First-principles data

As measured, unstrained InCuS2 (chalcopyrite, I-42d) has a density of 4.75 g/cm³. As measured, unstrained InCuS2 (P-4m2) has a = 3.932, c = 5.498 Å (single crystal, single-crystal X-ray diffraction). We ran HSE on CuAu-ordered InCuS2 (P-4m2) (-1.5% biaxial strain parallel to (110)) and found that its a-axis lattice constant is 3.957 angstrom, its length of lattice vector c is 5.440 angstrom, its crystal density is 4.729 g/cm3, its average nearest-neighbor distance is 2.368 angstrom, its shortest center-to-vertex distance in the In coordination polyhedron is 2.473 angstrom and its first-shell In bond distance (max.) is 2.473 angstrom. We ran r²SCAN on orthorhombic Zn2BaO3 (Immm) and found that its a-axis lattice constant is 3.531 angstrom, its length of lattice vector b is 4.310 angstrom, its length of lattice vector c is 10.47 angstrom, its crystal density is 6.588 g/cm3, its average nearest-neighbor distance is 2.131 angstrom and its mean bond length at the Ba site for 8-fold coordination is 2.822 angstrom. We ran r²SCAN on tetragonal Mg4CsPAs2 (P4/mmm) (pressurized to 1.5 GPa) and found that its a-axis lattice constant is 4.387 angstrom, its length of lattice vector c is 10.47 angstrom, its crystal density is 3.388 g/cm3, its average nearest-neighbor distance is 2.753 angstrom, its shortest center-to-vertex distance in the Cs coordination polyhedron is 3.844 angstrom and its first-shell Cs bond distance (max.) is 4.387 angstrom. When monoclinic Ga2NiS4 (C2/m) (uniaxial [010] strain of -3%) is calculated with rVV10, the a-axis lattice constant is 6.411 angstrom, the length of lattice vector b is 3.561 angstrom, the length of lattice vector c is 12.14 angstrom, the crystal density is 3.912 g/cm3, the average nearest-neighbor distance is 2.299 angstrom and the shortest center-to-vertex distance in the S coordination polyhedron is 2.247 angstrom. We ran r²SCAN on Sc2ZrIn (P4/mmm) and found that its a-axis lattice constant is 3.347 angstrom, its length of lattice vector c is 8.260 angstrom, its crystal density is 5.310 g/cm3, its average nearest-neighbor distance is 3.121 angstrom and its mean bond length at the Zr site for 12-fold coordination is 3.238 angstrom. In experiments on unstrained SnLi2O3 (β, C2/c), the density is 4.98 g/cm³ (single crystal, X-ray density, X-ray diffraction). When orthorhombic SnLi2O3 (Cmmm) (uniaxial [100] strain of +2.4%) is calculated with HSE, the a-axis lattice constant is 4.247 angstrom, the length of lattice vector b is 9.420 angstrom, the length of lattice vector c is 3.120 angstrom, the crystal density is 4.806 g/cm3, the average nearest-neighbor distance is 1.985 angstrom and the shortest center-to-vertex distance in the O coordination polyhedron is 1.933 angstrom. We ran r²SCAN on rhombohedral In7P2As3Sb2 (R3m) (uniaxial [1-100] strain of -1.5%) and found that its a-axis lattice constant is 4.327 angstrom, its length of lattice vector c is 75.28 angstrom, its crystal density is 5.389 g/cm3, its average nearest-neighbor distance is 2.631 angstrom, its shortest center-to-vertex distance in the P coordination polyhedron is 2.565 angstrom and its first-shell P bond distance (max.) is 2.631 angstrom. Measurements on SiC (R3m) find a = 3.073, c = 82.96 Å (33R). Measurements on SiC (phase not stated) find a density of 3.2 g/cm³ (fibre). When 33R-SiC (R3m) is calculated with r²SCAN, the a-axis lattice constant is 3.078 angstrom, the length of lattice vector c is 83.09 angstrom, the crystal density is 3.222 g/cm3, the average nearest-neighbor distance is 1.885 angstrom, the shortest center-to-vertex distance in the C coordination polyhedron is 1.884 angstrom and the first-shell C bond distance (max.) is 1.894 angstrom. We ran r²SCAN on hexagonal NaGeP (P6_3mc) and found that its a-axis lattice constant is 3.642 angstrom, its length of lattice vector c is 11.22 angstrom, its crystal density is 3.260 g/cm3 and its average nearest-neighbor distance is 2.595 angstrom. We ran r²SCAN on rhombohedral Al3CuTi2 (R-3m) (+1.5% biaxial strain parallel to (11-20)) and found that its a-axis lattice constant is 5.200 angstrom, its length of lattice vector c is 12.02 angstrom, its crystal density is 4.297 g/cm3, its average nearest-neighbor distance is 2.639 angstrom, its shortest center-to-vertex distance in the Al coordination polyhedron is 2.494 angstrom and its first-shell Al bond distance (max.) is 2.600 angstrom. Experiment gives Ca2SiO4 (Pnma) a = 5.076, b = 11.214, c = 6.758 Å (gamma (olivine type), ceramic, powder XRD, on the paper's own axes) and a density of 2.969 g/cm³ (olivine, X-ray cell). When γ-Ca2SiO4 is calculated with r²SCAN, the a-axis lattice constant is 11.21 angstrom, the length of lattice vector b is 6.747 angstrom, the length of lattice vector c is 5.076 angstrom, the crystal density is 2.981 g/cm3, the average nearest-neighbor distance is 1.827 angstrom and the shortest interatomic distance involving Ca is 2.289 angstrom. We ran r²SCAN on tetragonal HgAg2GeTe4 (I-4) (-0.75% biaxial strain parallel to (001)) and found that its a-axis lattice constant is 6.373 angstrom, its length of lattice vector c is 12.68 angstrom, its crystal density is 6.445 g/cm3, its average nearest-neighbor distance is 2.690 angstrom, its shortest center-to-vertex distance in the Ge coordination polyhedron is 2.624 angstrom and its first-shell Ge bond distance (max.) is 2.624 angstrom. When rhombohedral ZnSrC2O6 (R-3) is calculated with HSE, the a-axis lattice constant is 4.922 angstrom, the length of lattice vector c is 16.79 angstrom, the crystal density is 3.860 g/cm3 and the average nearest-neighbor distance is 1.494 angstrom. We ran r²SCAN on cubic Ni5Nb (F-43m) (pressurized to 4 GPa) and found that its a-axis lattice constant is 6.493 angstrom, its crystal density is 9.374 g/cm3, its average nearest-neighbor distance is 2.420 angstrom, its shortest center-to-vertex distance in the Nb coordination polyhedron is 2.693 angstrom, its first-shell Nb bond distance (max.) is 2.812 angstrom and its volumetric strain is -1.631 %. When triclinic Pb3ZrSr4O12 (P-1) (-1.6% biaxial strain parallel to (010)) is calculated with r²SCAN, the a-axis lattice constant is 5.757 angstrom, the length of lattice vector b is 6.039 angstrom, the length of lattice vector c is 8.184 angstrom, the crystal density is 7.326 g/cm3, the average nearest-neighbor distance is 2.193 angstrom and the shortest center-to-vertex distance in the Sr coordination polyhedron is 2.459 angstrom. When tetragonal ordered PbS0.2Se0.6Te0.2 (I4mm) (uniaxial [001] strain of -0.75%) is calculated with HSE, the a-axis lattice constant is 4.394 angstrom, the length of lattice vector c is 31.19 angstrom, the crystal density is 7.901 g/cm3, the average nearest-neighbor distance is 2.956 angstrom, the shortest center-to-vertex distance in the Te coordination polyhedron is 3.130 angstrom and the first-shell Te bond distance (max.) is 3.338 angstrom. We ran r²SCAN on rhombohedral CuIr2Ba (R3m) (-3.6% biaxial strain parallel to (0001)) and found that its a-axis lattice constant is 4.203 angstrom, its length of lattice vector c is 16.87 angstrom, its crystal density is 11.30 g/cm3, its average nearest-neighbor distance is 2.642 angstrom, its shortest center-to-vertex distance in the Ir coordination polyhedron is 2.430 angstrom and its first-shell Ir bond distance (max.) is 2.549 angstrom. When monoclinic Zr3HfSc (Cm) (+1.6% biaxial strain parallel to (001)) is calculated with r²SCAN, the a-axis lattice constant is 10.29 angstrom, the length of lattice vector b is 4.581 angstrom, the length of lattice vector c is 7.214 angstrom, the crystal density is 7.001 g/cm3, the average nearest-neighbor distance is 3.163 angstrom and the shortest center-to-vertex distance in the Hf coordination polyhedron is 3.183 angstrom. When trigonal AsP (P-3m1) (pressurized to 6 GPa) is calculated with r2SCAN+D3(BJ), the a-axis lattice constant is 3.351 angstrom, the length of lattice vector c is 7.816 angstrom, the crystal density is 4.628 g/cm3, the average nearest-neighbor distance is 2.337 angstrom, the shortest center-to-vertex distance in the P coordination polyhedron is 2.337 angstrom and the first-shell P bond distance (max.) is 2.337 angstrom. We ran r²SCAN on SrCa2O3 (P-3m1) and found that its a-axis lattice constant is 3.474 angstrom, its length of lattice vector c is 8.535 angstrom, its crystal density is 4.016 g/cm3 and its average nearest-neighbor distance is 2.443 angstrom. When tetragonal CdBeGe2As4 (I-4) is calculated with r²SCAN, the a-axis lattice constant is 5.660 angstrom, the length of lattice vector c is 11.20 angstrom, the crystal density is 5.240 g/cm3 and the average nearest-neighbor distance is 2.373 angstrom. As measured, unstrained Al4SiC4 (hexagonal, P63mc) has a = 3.277, c = 21.676 Å and a density of 3.03 g/cm³. When alpha-Al4SiC4 (-1.5% biaxial strain parallel to (0001)) is calculated with HSE, the a-axis lattice constant is 3.221 angstrom, the length of lattice vector c is 21.76 angstrom, the crystal density is 3.126 g/cm3, the average nearest-neighbor distance is 1.925 angstrom, the shortest center-to-vertex distance in the C coordination polyhedron is 1.860 angstrom and the first-shell C bond distance (max.) is 2.120 angstrom. Measurements on TaLuBa2O6 (Fm-3m) find a = 8.376 Å (diffraction). We ran HSE on double perovskite TaLuBa2O6 (remark: doubtful: the cell's symmetry or starting geometry may have kept it from a lower structure) and found that its a-axis lattice constant is 8.384 angstrom. We ran r²SCAN on rhombohedral ZnCuPtSr (R3m) and found that its a-axis lattice constant is 4.341 angstrom, its length of lattice vector c is 15.77 angstrom, its crystal density is 7.969 g/cm3, its average nearest-neighbor distance is 2.640 angstrom, its shortest center-to-vertex distance in the Sr coordination polyhedron is 2.959 angstrom and its first-shell Sr bond distance (max.) is 3.712 angstrom. We ran r²SCAN on cubic ZnCo2Nb (Fm-3m) and found that its a-axis lattice constant is 5.885 angstrom, its crystal density is 8.999 g/cm3, its average nearest-neighbor distance is 2.548 angstrom, its shortest center-to-vertex distance in the Zn coordination polyhedron is 2.548 angstrom and its first-shell Zn bond distance (max.) is 2.548 angstrom. We ran r²SCAN on tetragonal GeSi5 (I-4m2) (uniaxial [110] strain of -3%) and found that its a-axis lattice constant is 3.831 angstrom, its length of lattice vector c is 16.55 angstrom, its crystal density is 2.916 g/cm3, its average nearest-neighbor distance is 2.354 angstrom, its shortest center-to-vertex distance in the Ge coordination polyhedron is 2.381 angstrom and its first-shell Ge bond distance (max.) is 2.381 angstrom. We ran GGA-PBEsol on Ta5Mo (P-1) and found that its a-axis lattice constant is 3.223 angstrom, its length of lattice vector b is 5.408 angstrom, its length of lattice vector c is 6.535 angstrom, its crystal density is 16.09 g/cm3, its average nearest-neighbor distance is 2.774 angstrom and its mean bond length at the Mo site for 8-fold coordination is 2.772 angstrom. When orthorhombic ordered Ga0.4Al0.6P0.6As0.4 (Imm2) (pressurized to 3 GPa) is calculated with r²SCAN, the a-axis lattice constant is 3.880 angstrom, the length of lattice vector b is 19.40 angstrom, the length of lattice vector c is 5.486 angstrom, the crystal density is 3.726 g/cm3, the average nearest-neighbor distance is 2.357 angstrom and the shortest center-to-vertex distance in the Al coordination polyhedron is 2.349 angstrom. We ran r²SCAN on monoclinic BiLaBa2O6 (C2/m) and found that its a-axis lattice constant is 10.71 angstrom, its length of lattice vector b is 6.204 angstrom, its length of lattice vector c is 6.270 angstrom, its crystal density is 6.999 g/cm3, its average nearest-neighbor distance is 2.257 angstrom and its angle between the a and c axes of the conventional cell is 125.1 deg. We ran HSE on B2NAs (P-4m2) (+1.6% uniaxial strain along [001]) and found that its a-axis lattice constant is 2.962 angstrom, its length of lattice vector c is 4.335 angstrom, its crystal density is 4.826 g/cm3, its average nearest-neighbor distance is 1.777 angstrom, its shortest center-to-vertex distance in the N coordination polyhedron is 1.708 angstrom and its first-shell N bond distance (max.) is 1.708 angstrom. When tetragonal ordered Rb0.5Li0.5Br (P4/nmm) is calculated with HSE, the a-axis lattice constant is 5.081 angstrom, the length of lattice vector c is 9.761 angstrom, the crystal density is 3.324 g/cm3, the average nearest-neighbor distance is 2.777 angstrom and the mean bond length at the Li site for 5-fold coordination is 2.637 angstrom. When triclinic Sn2PbZnP3Sb (P1) is calculated with r²SCAN, the a-axis lattice constant is 6.010 angstrom, the length of lattice vector b is 6.188 angstrom, the length of lattice vector c is 6.887 angstrom, the crystal density is 5.479 g/cm3, the average nearest-neighbor distance is 2.537 angstrom and the shortest center-to-vertex distance in the Pb coordination polyhedron is 2.837 angstrom.